Computed values

[PBEsol] Cu2InCoSe4 [I-42m, #121]: net moment = 0.29 μB/atom
[r²SCAN+D3(BJ)] Cu2ZnSnO4 [C2/m]: calculated smallest direct gap = 0.940 eV
[PBEsol] BaCaBiBr [R-3m, #166]: lowest optical phonon at the zone centre (negative if imaginary) = 38.42 cm⁻¹, mean electronic relative permittivity = 6.348, mean lattice thermal conductivity at 300 K = 1.560 W/(m K), lattice thermal conductivity across the c axis at 300 K = 1.507 W/(m K), lattice thermal conductivity along the c axis at 300 K = 1.666 W/(m K), mean lattice thermal conductivity at 300 K with a single isotope of each element = 1.565 W/(m K)
[r²SCAN] rhombohedral perovskite LaAlO3, -4.5% (0001) biaxial strain, out-of-plane dimension fixed: lowest optical phonon at the zone centre (negative if imaginary) = 185.4 cm⁻¹, mean electronic relative permittivity = 4.465, long-wavelength refractive index (mean over directions) = 2.113, birefringence (extraordinary less ordinary index) = -0.002; vs experiment: unstrained LaAlO3 (R-3c): refractive index 2 (single crystal, at 611 nm); unstrained LaAlO3 (perovskite, R-3c): electronic permittivity 4.51 (single crystal, FTIR reflectivity with factorized TO-LO fit)
[PBEsol] Ti2Mo2C3 [I4/mmm, #139] (remark: without LO-TO splitting): top optical phonon = 758 cm-1
[PBEsol] Fr4AgAu3S4 [C2/m, #12]: longitudinal speed of sound in a polycrystal = 1.607 km/s, transverse speed of sound in a polycrystal = 0.858 km/s, elastic Debye temperature = 87.87 K
[HSE06] Ge3Si3C2 [Cm, #8]: density of states within about 0.2 eV of the Fermi level = 0.032 states/eV per atom
[MACE-MPA-0 (machine-learned potential)] TaNi6Cd [P4/mmm, #123]: volume = 12.7 Å³/atom
[PET-MAD-S 1.6 (machine-learned potential)] RbNaAg2Se2 [P-3m1, #164]: energy of formation = -0.78 eV/atom
[r²SCAN+D3(BJ)] MgCdZn2S4 [R3m, #160]: calculated band gap = 2.22 eV
[r²SCAN+rVV10] Al3Ni2 [Immm, #71], biaxially strained by -1% in the (100) plane: volume = 12.8 Å³/atom
[PBEsol] Pt4In7Sn [P-43m, #215]: energy of formation = -0.49 eV/atom